| Formula | Space group | Functional | Remark | Result | experimental value |
|---|---|---|---|---|---|
| CuV2O6 (copper metavanadate) | P-1, No. 2 | DFT-HSE06 | the magnetic order is undecided | largest site-resolved magnetic moment 0.76 μ_B; Js 0.10 T | ordered moment = 0.72 μB (triclinic, for Cu, 0 K, powder neutron diffraction with NMR extrapolation) |
| mercury zinc oxide (HgZn3O4) | Pmn21, No. 31 | Boltzmann equation in r2SCAN | - | fractional contribution of intermode tunnelling to κph at T = 300 K from the phonon Boltzmann equation in r2SCAN 5.22 %; anisotropy factor κ_lat(max)/κ_lat(min) at T = 300 K from the BTE with the r2SCAN meta-GGA 1.56; r2SCAN BTE phonon thermal conductivity κph in the direction of poorest heat conduction at 300 K 3.48 W m⁻¹ K⁻¹; r2SCAN BTE mode-averaged phonon linewidth normalized by frequency at 300 K 1.97 %; orientationally averaged κ_lat at 300 K from r2SCAN 4.52 W m⁻¹ K⁻¹ | - |